DFT results

With HSE06, we obtain for the (10-10) surface plane of magnesium palladium aluminum germanide Mg3PdAl3Ge2 (P-62m, #189) (film 11.7 angstroms in thickness) a computed band gap of 0.00 eV. With PBEsol+DMFT, we obtain for TiAsSe4 (P2/m, #10) a largest lasting moment of a d shell in the paramagnet of 0.068 μB, a largest instantaneous moment of a d shell of 1.481 μB and a mass enhancement of the quasiparticles of 1.033. With HSEsol, we obtain for the (010) Ga2Si2O7 surface (P21/c, #14) (film 14.1 angstroms in thickness) a computed band gap of 4.60 eV. With r2SCAN, we obtain for the (10-11) intermetallic Fe2CoNi2 surface (R-3m, #166) (film 4.3 angstroms in thickness) a mean distance to the nearest neighbour of 2.320 Å, a distance between the film's outermost nuclei of 2.856 Å and a shortest distance between two atoms of 2.300 Å. Calculations on substitutional antimony on the bismuth site in intermetallic MgIn8Bi6 (R-3, #148) (sublattice concentration 1/12) with LDA (remark: doubtful: it includes the strain energy of another functional's geometry) yield a substitution energy of -0.09 eV. Calculations on a (111) slab of yttrium aluminum carbide Y6Al2C (approximately 11 Å thick, indexed in the ordered unit cell, with Ga on the outermost Al sites) with optPBE-vdW yield a work function of 3.71 eV. With HSE06, we obtain for chalcopyrite silver gallium telluride a computed widest gap near the Fermi level of 1.203 eV and a computed gap between filled and empty levels of 1.203 eV. In the lab, it shows a band gap of 1.15 eV. With HSE06, we obtain for intermetallic Ca2Pd2In3 (C2/m, #12) a density of states within about 0.2 eV of the Fermi level of 0.343 states/eV per atom. With LDA, we obtain for the rubidium potassium sodium antimonide RbKNaSb (F-43m, #216) a computed widest gap near the Fermi level of 0.549 eV and a computed gap between filled and empty levels of 0.549 eV. Calculations on a neutral Bi-on-Hf antisite (site 1 of 2) in Hf4SnC2Bi (P-6m2) (32-atom cell) with rev-vdW-DF2 yield a density of states within about 0.4 eV of the Fermi level of 0.407 states/eV per atom. With HSE06, we obtain for the scandium platinum selenide Sc6PtSe5 (C2/m, #12) (remark: doubtful: it includes the strain energy of another functional's geometry) a formation energy of -1.72 eV/atom. With PBEsol, we obtain for Pt5PdZn2 (Pbam) a density of states within about 0.4 eV of the Fermi level of 0.788 states/eV per atom. With HSE06, we obtain for substitutional hafnium on the titanium site in zinc hexafluorotitanate (P-31c, #163) (sublattice concentration 1/6) a computed widest gap near the Fermi level of 6.766 eV and a computed gap between filled and empty levels of 6.766 eV. With TASK, we obtain for the (100) intermetallic SrAu5Ga surface (I-4m2, #119) (film 10.7 angstroms in thickness) a work function of 4.33 eV. Calculations on neutral antisite platinum on the germanium sublattice in PtGeTe (Pca21, #29) (24-atom cell, chemical potentials of the pure elements) with r2SCAN+SOC (remark: doubtful: it includes the strain energy of another functional's geometry) yield a formation energy of 2.22 eV. Calculations on a neutral Te vacancy in YAsTe (P4/nmm) (48-atom cell, from the pure elements) with HSE06 (remark: doubtful: it includes the strain energy of another functional's geometry) yield a formation energy of 0.69 eV. With r2SCAN, we obtain for substitutional indium on the molybdenum site (site 2 of 2) in TaMo3Se6Te2 (P-6m2, #187) (with 11.1% indium) a density of states within about 0.4 eV of the Fermi level of 0.411 states/eV per atom. Calculations on the (10-10) surface plane of tantalum manganese germanide TaMnGe (P-62m, #189) (film 16.7 angstroms in thickness) with HSE06 yield a computed band gap of 0.00 eV. With PBEsol, we obtain for the yttrium scandium selenide YScSe2 (P-3m1, #164) a lowest optical phonon at the zone centre (negative if imaginary) of 152.8 cm⁻¹. Calculations on substitutional selenium on the antimony site in Al2PSb (I-42d, #122) (sublattice concentration 1/10) with PBEsol+D3 yield a computed widest gap near the Fermi level of 1.143 eV and a computed gap between filled and empty levels of 0.000 eV. Calculations on the (110) surface of BaCa3Se4 (P4/mmm) (12.2 Å film) with r2SCAN yield an electron affinity of 2.11 eV. With TASK, we obtain for the (101) In2AsSb surface (P4/nmm, #129) (film 8.5 angstroms in thickness) a density of states within about 0.2 eV of the Fermi level of 0.314 states/eV per atom. With r2SCAN+SOC, we obtain for substitutional lead on the silicon site (9-fold site) in barium rhodium silicide BaRh6Si4 (P-6m2, #187) (sublattice concentration 1/12) (remark: doubtful: it includes the strain energy of another functional's geometry) a substitution energy of 3.59 eV. With vdW-DF2, we obtain for Mg2Cd4Zn2PTe7 (Cm, #8) (close dopant pair) (remark: doubtful: it includes the strain energy of another functional's geometry) an interaction energy of the pair (negative for attraction) of -0.129 eV.